DFT results

Crystal  Symmetry  System  Functional  Remark  Result  lab value
RhCsS2  R3m, #160  -  HSEsol+SOC  -  calculated smallest direct gap 2.349 eV  -
NbSc2KO6  R3, #146  -  DFT (r2SCAN)  -  calculated smallest direct gap 3.925 eV  -
Ti2ZrPb3O9  Cmmm, #65  under 6 GPa pressure  hybrid DFT (HSE06)  -  calculated smallest direct gap 3.279 eV  -
HfSi5CGe5  P3m1, #156  -  rSCAN  -  density of states within about 0.4 eV of the Fermi level 0.243 states/eV per atom  -
Y3Al3Ta2O14  C2  -  DFT (r2SCAN)  -  mean distance from the Al site to its first shell of neighbours 2.322 Å  -
GdAlH6  R-3m  -  DFT (r2SCAN)  -  shear modulus (Hill average) 56.39 GPa; Young's modulus (Hill average) 135.6 GPa; elastic constant C11 148.0 GPa; elastic constant C12 31.45 GPa; elastic constant C13 20.18 GPa; elastic constant C33 259.4 GPa  -
CoNi3Cu3  I4mm  -  MACE-MPA-0 (machine-learned potential)  -  volume 11.4 Å³ per atom  -
CF4  Fdd2, #43  -  vdW-DF2  -  volume 12.9 Å³ per atom  CF4 (C2/c): volume 13.28 Å³/atom (diffraction)
C18H12Br4  P-1  -1.2% biaxial strain in the (001) plane  rVV10  -  energy relative to the unstrained cell 0.246 meV/atom; mean in-plane stress, positive in tension -0.288 GPa  -
Ga2Co2Ir2TiHf  P-4m2, #115  -  hybrid DFT (HSE06)  -  magnetic moment 0.25 μB per atom  -
Al5Hf3  Pmmm, #47  -  DFT (r2SCAN)  -  density of states within about 0.2 eV of the Fermi level 0.444 states/eV per atom  -
RuMg2H6  Fm-3m, #225  +1% strain applied along the [111] axis  PBEsol+DMFT  -  largest lasting moment of a d shell in the paramagnet 0.030 μB; largest instantaneous moment of a d shell 1.200 μB  -
SnBaO3  R-3, #148  -  DFT (r2SCAN)  -  elastic constant C33 127.5 GPa; elastic constant C44 37.21 GPa; Poisson's ratio (Hill average) 0.330; longitudinal speed of sound in a polycrystal 5.035 km/s; transverse speed of sound in a polycrystal 2.535 km/s; elastic Debye temperature 334.3 K  SnBaO3 (Pm-3m): Poisson's ratio 0.221 (polycrystal, 95% dense, ultrasonic pulse-echo), longitudinal speed of sound 6.37 km/s (at 95% of full density, at room temperature, by ultrasonic pulse-echo, on a polycrystal), transverse speed of sound 3.82 km/s (polycrystal, 95% dense, 295 K, ultrasonic pulse-echo), Debye temperature 497 K (single crystal, calorimetric, flux-grown, undoped)
CoGe  F-43m, #216  -  PET-OMat-S (machine-learned potential)  -  energy relative to the C2/m structure 697.7 meV/atom  -
NiCo2Nb3Si3  P3m1, #156  -  DFT-PBEsol  -  density of states within about 0.2 eV of the Fermi level 0.483 states/eV per atom  -
Mg2V3HfC2  P3m1, #156  cell parameters taken from HfV3Pb2C2  DFT-PBEsol  -  density of states within about 0.2 eV of the Fermi level 0.711 states/eV per atom  -
In2SSe2  P-3m1, #164  -  HSE06+D3(BJ)  -  calculated band gap 0.89 eV  -
InFe7N2  Fm-3m, #225  +1.5% biaxial strain parallel to (001)  PBEsol+DMFT  -  largest lasting moment of a d shell in the paramagnet 2.734 μB; largest instantaneous moment of a d shell 2.898 μB  -
CsAsF4  C2, #5  -  DFT (r2SCAN)  -  lattice constant a 8.367 Å; lattice constant b 4.929 Å; lattice constant c 6.764 Å; density 3.732 g/cm³; mean distance to the nearest neighbour 2.029 Å; β of the conventional cell 115.1 °  -
Nb3SbO8F4  Pmm2, #25  -  DFT-PBEsol  doubtful  hole mass (harmonic mean over directions) 1.715 m_e  -
FeLiNa2H6  Fm-3m, #225  -  PET-OMat-S (machine-learned potential)  -  volume 9.2 Å³ per atom  -
Pb2TeSe  P4mm, #99  -  DFT-PBEsol  -  formation energy -0.29 eV per atom  -
Hf2ZrSe4Te2  P-3m1  -  r²SCAN+D3(BJ)  -  volume 27.1 Å³ per atom  -
NbS  P-6m2  +1% biaxial strain in the (10-10) plane  HSEsol  -  calculated band gap 0.00 eV  -